Computed values

zircon-type lutetium orthovanadate | PBE0 (remark: without LO-TO splitting) | highest optical phonon frequency at Γ: 947 cm-1 [experiment: highest zone-centre phonon 899 cm⁻¹ (Raman)]
orthorhombic dinickel silicide | DFT-PBE | mean atomic volume: 11.1 Å^3/atom [experiment: volume 10.92 Å³/atom (diffraction)]
Rb2Cu2TiS4 (P42/mcm) | DFT-PBEsol | E_f: -1.09 eV per atom
Cs2PdSe8 (I41/acd), on the r2SCAN+rVV10 structure | PBE0 | calculated band-gap energy: 2.74 eV
skutterudite iridium triarsenide | B3LYP | shear modulus (isotropic average): 93.2 GPa | isotropic Young's modulus: 225 GPa | Poisson's ratio (polycrystalline average): 0.207 | second-order elastic constant C11: 261 GPa | second-order elastic constant C12: 61.6 GPa | second-order elastic constant C13: 61.6 GPa
CrB-type yttrium monosilicide (Cmcm) | r2SCAN+D3 | E_f: -0.94 eV per atom [experiment: formation enthalpy -135 kJ/mol (298 K)]
RbPb2Br5 (I4/mcm) | revPBE+D3 | mean atomic volume: 32.2 Å^3/atom [experiment: volume 32.05 Å³/atom (diffraction)]
Rb2CuCl4 (Cmce) | vdW-DF-cx | incompressibility: 16 GPa
rhombohedral samarium | r2SCANh (remark: 4f moments left out) | spin magnetic moment μ_S on the samarium atom: 0.29 μB [experiment: ordered moment 0.1 μB (rhombohedral, for Sm)]
bcc tantalum | LAK | longitudinal sound speed: 4.21 km s⁻¹ | transverse acoustic velocity: 2.03 km s⁻¹ | θ_Debye: 253 K [experiment: longitudinal speed of sound 4100 m/s (bcc), transverse speed of sound 2.07 km/s (ultrasonic), Debye temperature 240 K (low-temperature value)]
K2Au2SnS4 (P-1), on the r2SCAN+rVV10 structure | PBEsol-1/2 | calculated band-gap energy: 2.57 eV [experiment: band gap 2.78 eV]
LiEuPSe4 (Ama2), on the r2SCAN+rVV10 structure | HISS | calculated band-gap energy: 1.94 eV [experiment: band gap 2.0 eV]